Simulation summary

Within r2SCAN with independent particles and G0W0's gap, chalcopyrite CdSiAs2 (on the r2SCAN structure) (remark: at long wavelengths) is found to have an index of refraction of 3.25 and a birefringence of 0.0213. When AlSb (F-43m) is measured, the refractive index is 3.445 (at the band-gap energy). Within r2SCAN+rVV10 with independent particles and r2SCAN+rVV10's gap, AlSb (on the r2SCAN+rVV10 structure) (remark: at long wavelengths) is found to have an index of refraction of 3.24 and a birefringence of 0.000. Experimentally, NdPO4 (P21/c) has a refractive index of 1.793 (monazite, at 589 nm, least principal value, natural mineral). monoclinic NdPO4 (space group No. 14) was studied in HSEsol (remark: of the electrons alone, at long wavelengths), where its index of refraction equals 1.79 and its birefringence equals 0.0647. As measured, Sr(NO3)2 (Pa-3) has a refractive index of 1.587 (powder, at 589 nm, grain immersion). cubic Sr(NO3)2 (space group No. 205) (on the r2SCAN structure) was studied in r2SCAN with independent particles and r2SCAN's gap, at 589 nm, where its index of refraction equals 1.76 and its birefringence equals 0.000. Measurements on NaBr (Fm-3m) find a refractive index of 1.641 (at 589 nm, 298 K). rock salt NaBr (space group No. 225) was studied in HSEsol (remark: of the electrons alone, at long wavelengths), where its index of refraction equals 1.66 and its birefringence equals 0.000. BiNbO4 (space group Pnna) was studied in HSEsol (remark: of the electrons alone, at long wavelengths), where its index of refraction equals 2.29 and its birefringence equals 0.0666. When I (Cmce) is measured, the refractive index is 3.34 (at 1800 nm). Within HSEsol, orthorhombic I (space group No. 64) (remark: of the electrons alone, at long wavelengths) is found to have an index of refraction of 2.86 and a birefringence of 2.01. Measurements on Bi12GeO20 (I23) find a refractive index of 2.5476 (sillenite, single crystal, at 632.8 nm). Bi12GeO20 (space group I23) (on the r2SCAN structure) was studied in PBEsol (remark: on the structure from r²SCAN, of the electrons alone, at long wavelengths), where its index of refraction equals 2.51 and its birefringence equals 0.000. As measured, KClO4 (Pnma) has a refractive index of 1.4724 (at 589 nm, tabulated value at the sodium D line). Within RPBE, barite-type KClO4 (remark: of the electrons alone, at long wavelengths) is found to have an index of refraction of 1.42 and a birefringence of 0.00508. When CdTe (F-43m) is measured, the refractive index is 2.74 (at 1550 nm). CdTe (on the r2SCAN+rVV10 structure) was studied in r2SCAN+rVV10 with independent particles and HSE06's gap (remark: at long wavelengths), where its index of refraction equals 2.68 and its birefringence equals 0.000. Experiment gives KBr (Fm-3m) a refractive index of 1.54 (at 1550 nm). Within r2SCAN+rVV10 with independent particles and r2SCAN+rVV10's gap, at 589 nm, NaCl-type KBr (on the r2SCAN+rVV10 structure) is found to have an index of refraction of 1.67 and a birefringence of 0.000. Experiment gives NaCl (Fm-3m) a refractive index of 1.53 (at 520 nm). rock-salt NaCl (space group Fm-3m) (on the r2SCAN structure) was studied in r2SCAN with independent particles and HSE06's gap, at 589 nm, where its index of refraction equals 1.60 and its birefringence equals 0.000. Experimentally, TlCl (Pm-3m) has a refractive index of 2.247 (cubic, at 589 nm). Within PBE, TlCl (space group Pm-3m) (remark: of the electrons alone, at long wavelengths) is found to have an index of refraction of 2.25 and a birefringence of 0.000. Within B3LYP, trigonal Mn4Nb2O9 (space group No. 165) (remark: of the electrons alone, at long wavelengths) is found to have an index of refraction of 2.16 and a birefringence of 0.0851. Within PBE+D3, orthorhombic BaFeF4 (space group No. 36) (remark: of the electrons alone, at long wavelengths) is found to have an index of refraction of 1.67 and a birefringence of 0.0880. In the lab, BN (F-43m) shows a refractive index of 2.117 (zincblende, visible range). In the lab, BN (hexagonal layered (hBN), P63/mmc) shows a size of the birefringence of 0.9 (single crystal, at 250 nm, optically negative, imaging spectroscopic ellipsometry). Within r²SCAN, c-BN (remark: of the electrons alone, at long wavelengths) is found to have an index of refraction of 2.11 and a birefringence of 0.000.